V8Mo (I4/mmm) by SevenNet-0 (machine-learned potential) => cell volume per atom 13.7 Å³ per atom
Nb3Te (Pm-3n) by LDA => cell volume per atom 17.3 Å³ per atom
W2Ru2Cu3Ni (Fmmm) by HSE06 => cell volume per atom 13.0 Å³ per atom
Fe2Co5Si (Pbam) by r2SCAN => cell volume per atom 11.0 Å³ per atom
AsSb2P3 (Cm) by rev-vdW-DF2 => cell volume per atom 24.3 Å³ per atom
AgCuAlGaSe2Te2 (C2) by PBEsol => cell volume per atom 25.5 Å³ per atom
MgSc2SnSi (Pmc21) by PBEsol => cell volume per atom 20.4 Å³ per atom
MgHg2S3 (Cmc21) by HSE06 => cell volume per atom 24.8 Å³ per atom
Ti6Al3C2N (P6322) by rMS-RPBEl => cell volume per atom 13.8 Å³ per atom
HfTiSnS6 (Cm) by r²SCAN+D3(BJ) => cell volume per atom 21.7 Å³ per atom
Rb2CuAuI6 (I4/mmm) by r2SCAN => cell volume per atom 40.1 Å³ per atom
Mo4Se7S (R3m) by rev-vdW-DF2 => cell volume per atom 20.3 Å³ per atom
Nb4Co3Ni3Al2 (Pm) by r2SCAN => cell volume per atom 13.1 Å³ per atom
γ-InSe by HSE06+D3 => cell volume per atom 30.1 Å³ per atom
Mn4Co3Ni (Fmm2) by MEAM (force field) => cell volume per atom 11.5 Å³ per atom
KCuH2 (I-42d) by LDA => cell volume per atom 12.1 Å³ per atom
TiMoN2 (P-3m1) by r2SCAN => cell volume per atom 9.8 Å³ per atom
V5Au (P2/m) by HSE06 => cell volume per atom 13.7 Å³ per atom
CsRb2Ag3AsP (R3m) by LDA => cell volume per atom 27.3 Å³ per atom
Mg3Pb3Cu4In4 (C2/m) by PBEsol => cell volume per atom 20.6 Å³ per atom
Zr4Ti7MnV4 (I4mm) by MACE-MPA-0 (machine-learned potential) => cell volume per atom 17.2 Å³ per atom
KNaSmNbO5 (P4/nmm) by PBEsol => cell volume per atom 14.6 Å³ per atom
BeZn2Hg2Te5 (Pm) by PET-OMAD-S (machine-learned potential) => cell volume per atom 29.3 Å³ per atom
GaPS3Se (P1) by r2SCAN => cell volume per atom 23.8 Å³ per atom
La4PSb3 (Cmmm) by PBEsol => cell volume per atom 31.8 Å³ per atom
In2PSb (I-42d) by PBEsol => cell volume per atom 29.6 Å³ per atom
HfZrTi2As2 (Cmcm) by SCAN+rVV10 => cell volume per atom 17.2 Å³ per atom
BaCa2MgSi2O8 (P-3) by PBEsol => cell volume per atom 12.3 Å³ per atom; vs expt.: volume = 12.38 Å³/atom (diffraction)
MgCd2Zn5O8 (Pm) by r2SCAN => cell volume per atom 12.9 Å³ per atom
AlTe (Fm-3m) by PBEsol => cell volume per atom 24.2 Å³ per atom
SrMg6AlIn (P4mm) by MACE-MPA-0 (machine-learned potential) => cell volume per atom 25.1 Å³ per atom
Sr4SiGeO8 (Cmmm) by rigid-ion Morse (force field) => cell volume per atom 12.8 Å³ per atom